Computed values

When Y₂Sc₂InN₅ in I4mm, No. 107 (ε_biax = -2% in the (001) plane) is calculated with PBEsol, the volume per atom is 12.6 Å^3/atom. We ran PET-MAD-S 1.6 (machine-learned potential) on PtAgCuAl in Pmmm, No. 47 and found that its volume per atom is 14.4 Å^3/atom. When Ti₂MoFe in P2/m, No. 10 is calculated with EAM (force field) (remark: doubtful: it relaxed to a cell whose proportions differ from the given one's by over 8%), the volume per atom is 15.4 Å^3/atom. We ran PBEsol on Pd₆Si₂Ge in P-6, No. 174 and found that its volume per atom is 14.2 Å^3/atom. We ran PET-MAD-S 1.6 (machine-learned potential) on NbP in I4₁md, No. 109 and found that its volume per atom is 16.0 Å^3/atom. When Mg₃CdZn₂Te₆ in Pm, No. 6 is calculated with SevenNet-0 (machine-learned potential), the volume per atom is 33.1 Å^3/atom. We ran PBE on Si₅P₆O₂₅ in R-3, No. 148 (ε_biax = +3.6% in the (0001) plane) and found that its volume per atom is 13.0 Å^3/atom. When TiAlCu₂ in P4mm, No. 99 is calculated with PBEsol, the volume per atom is 13.4 Å^3/atom. In the lab, TiAlCu2 (Fm-3m) shows a volume of 13.66 Å³/atom (diffraction).